{"compound": "Ti3Cu", "space_group": "Pm-3m", "system": "-0.5% biaxial strain in the (110) plane", "method": "DFT (LDA)", "density of states within about 0.2 eV of the Fermi level [states/eV per atom]": 1.644, "mean Fermi velocity [10⁵ m/s]": 1.712, "energy relative to the unstrained cell [meV/atom]": 0.086, "mean in-plane stress, positive in tension [GPa]": -0.374}
{"compound": "NpS", "space_group": "Fm-3m, No. 225", "method": "DFT-PBEsol", "remark": "without LO-TO splitting", "highest zone-center phonon frequency [cm⁻¹]": 312}
{"compound": "Ga₂Ir₂Fe₂VZr", "space_group": "P-4m2, No. 115", "method": "DFT-r2SCAN", "density of states within about 0.2 eV of the Fermi level [states/eV per atom]": 0.392, "spin polarisation near the Fermi level [%]": 24.19, "largest spin moment on one atom [μB]": 1.157}
{"compound": "Sn₄Pd", "space_group": "Ccce, No. 68", "system": "ε_biax = +3% in the (001) plane", "measured": "unstrained Sn4Pd (Ccce): volume = 23.55 Å³/atom (diffraction)", "method": "PET-OMAD-S (machine-learned potential)", "volume [Å³ per atom]": 24.2}
{"compound": "Al₃BNP₃", "space_group": "Cm, No. 8", "system": "under biaxial strain of +2% in the (010) plane, other dimensions fixed", "method": "DFT-PBEsol", "energy relative to the unstrained cell [meV/atom]": 9.874, "mean in-plane stress, positive in tension [GPa]": 5.029}
{"compound": "NiPd₃Fe₃Mn", "space_group": "Pmm2, No. 25", "system": "at 4 GPa", "method": "DFT-r2SCAN", "net magnetic moment [μB per atom]": 1.86}
{"compound": "AlRbPH", "space_group": "P6₃mc, No. 186", "method": "HLE17", "calculated band gap [eV]": 3.34}
{"compound": "Ga₂Te₃", "space_group": "I4₁md, No. 109", "measured": "Ga2Te3 (α, cubic, F-43m): electron mass = 0.39 m_e", "method": "DFT (LDA)", "mean electron effective mass [electron masses]": 0.33}
{"compound": "HfTiO4", "space_group": "P-421m", "method": "DFT-HSE06", "calculated smallest direct gap [eV]": 4.082}
{"compound": "MnCsFrF₅", "space_group": "Pmmm, No. 47", "method": "DFT-r2SCAN", "hole mass (harmonic mean over directions) [m_e]": 2.759, "shear modulus (Hill average) [GPa]": 12.99, "Young's modulus (Hill average) [GPa]": 32.91, "largest spin moment on one atom [μB]": 3.413, "Poisson's ratio (Hill average)": 0.267, "longitudinal speed of sound in a polycrystal [km/s]": 2.942}
{"compound": "Ca₄SSe₃", "space_group": "R-3m, No. 166", "method": "PET-MAD-S 1.6 (machine-learned potential)", "shear modulus (Hill average) [GPa]": 35.99, "Young's modulus (Hill average) [GPa]": 88.02, "elastic constant C11 [GPa]": 98.06, "elastic constant C12 [GPa]": 26.63, "elastic constant C13 [GPa]": 33.94, "elastic constant C33 [GPa]": 91.10}
{"compound": "HgTe", "space_group": "P3₂21, No. 154", "measured": "HgTe (F-43m): volume = 33.50 Å³/atom (diffraction)", "method": "DFT (LDA)", "volume [Å³ per atom]": 28.5}
{"compound": "Mg₂As₂O₇", "space_group": "P-1, No. 2", "method": "DFT-r2SCAN", "median energy of the optical transitions [eV]": 11.05}
{"compound": "C₃₀H₃₆Br₂N₂S₄", "space_group": "P-1, No. 2", "method": "HSE06+D3", "calculated smallest direct gap [eV]": 1.387, "hole mass (harmonic mean over directions) [m_e]": 4.457}
{"compound": "Ba₃GeS₄", "space_group": "P4/mmm, No. 123", "system": "using the Ba₃SnS₄ cell parameters", "method": "DFT (LDA)", "hole mass (harmonic mean over directions) [m_e]": 0.413}
{"compound": "In₂B₃N₃P₂", "space_group": "R3m, No. 160", "method": "r2SCAN+rVV10", "formation energy [eV per atom]": 0.03}